compound; symmetry; case; functional; remark; result; experiment
Ce2TeI2; -; 2D slab, bilayer, parallel stacking, I over I; PBE+D3(BJ); -; "density of states within about 0.2 eV of the Fermi level 2.596 states/eV per atom; spin polarisation near the Fermi level 80.81 %; largest spin moment on one atom 1.034 μB; binding energy of the two layers 0.175 J/m²"; -
YMnCo; Imma; -; r²SCAN; -; net moment 1.20 μB/atom; -
Bi2S3; -; 2D slab, bilayer, 180° twist, S on top of S; PBE+D3; -; electron affinity 5.45 eV; -
monoclinic Ag2Cu2NiPdSn2; Pm; superlattice with a 2 + 2 repeat; GGA-PBEsol; -; density of states within about 0.4 eV of the Fermi level 0.408 states/eV per atom; -
MnFeCo2Pt2Ni2; Pmmm; 2 + 2 superlattice; GGA-PBE; -; theoretical band gap 0.00 eV; -
monoclinic PtPdSe4; P2/m; -; GGA-PBEsol; -; theoretical band gap 0.00 eV; -
rhombohedral AlGaCO; R3m; superlattice with a 4 + 4 repeat; MACE-MPA-0 (machine-learned potential); -; volume 12.2 Å³/atom; -
PtSe2; -; 2D slab, bilayer, 180° twist, Se above subsurface Se; PBE+D3(BJ); doubtful; electron affinity 4.46 eV; -
SnS2; -; 2D slab; r²SCAN; doubtful: it includes the strain energy of another functional's geometry; energy of formation -0.48 eV/atom; -
orthorhombic PdGe; -; -; GGA-PBEsol; -; "lattice constant a 5.716 Å; lattice constant b 3.570 Å; lattice constant c 6.203 Å; density 9.396 g/cm³; mean distance to the nearest neighbour 2.483 Å; mean distance from Ge to its 8 nearest neighbours 2.657 Å"; a = 5.782, b = 3.481, c = 6.259 Å (on the paper's own axes)
orthorhombic TaNbAsP; Imm2; superlattice with a 1 + 1 repeat; SevenNet-0 (machine-learned potential); -; volume 17.0 Å³/atom; -
CdI2; -; 2D slab, bilayer, parallel stacking, I over Cd; LDA; -; theoretical smallest direct gap 2.352 eV; -
simple hexagonal Sn; -; -; r²SCAN; -; volume 27.6 Å³/atom; Sn (I41/amd): volume = 27.05 Å³/atom (diffraction)
monoclinic MnCoAs2P2; P2/m; superlattice with a 1 + 1 repeat; SevenNet-0 (machine-learned potential); -; bulk modulus 167 GPa; -
tetragonal ordered Mg0.5Zn0.5Te; P-4m2; -; GGA-PBEsol; -; theoretical band gap 1.53 eV; -
ordered InSe0.5S0.5; -; 2D slab, bilayer, one layer rotated by 180°, Se at the hollow site; PBE+D3(BJ); -; "lattice constant a 3.954 Å; mean distance to the nearest neighbour 2.599 Å; height between the outermost atoms 13.42 Å; spacing of the two layers' centres 8.143 Å"; -
monoclinic Zn6SSe5; Cm; -; r²SCAN; -; hole mass (harmonic mean over directions) 0.393 m_e; -
trigonal TaTiNb2C2; P3m1; superlattice with a 2 + 2 repeat; PET-OMat-S (machine-learned potential); -; energy of formation -0.57 eV/atom; -
trigonal Cd3HgS2Te2; P3m1; -; GGA-PBEsol; -; "density 6.043 g/cm³; mean distance to the nearest neighbour 2.607 Å; lattice constant a 4.358 Å; lattice constant c 14.32 Å; mean distance from S to its 4 nearest neighbours 2.585 Å"; -
tetragonal GdGeSn; I-4m2; -; LDA+U; -; net moment 2.39 μB/atom; -
ZrNbN2; C2/m; -; TPSS; doubtful: it includes the strain energy of another functional's geometry; energy of formation -1.44 eV/atom; -
BP; -; 2D slab, bilayer, one layer rotated by 180°, B at the hollow site; revTPSS; -; theoretical band gap 0.59 eV; -
tetragonal Sc2TaNbRu4; P4/mmm; superlattice with a 1 + 1 repeat; SevenNet-l3i5 (machine-learned potential); -; bulk modulus 196 GPa; -
hexagonal Al2B2N2AsP; P-6m2; superlattice with a 1 + 1 repeat; PBE+D3(BJ); -; energy of formation -0.29 eV/atom; -